Q: What does PET-OMat-S (machine-learned potential) give for L12 TiPt3 (Pm-3m, cubic)?
A: The volume per atom is 15.3 Å^3/atom.
Experimentally, it has a volume of 14.80 Å³/atom (diffraction).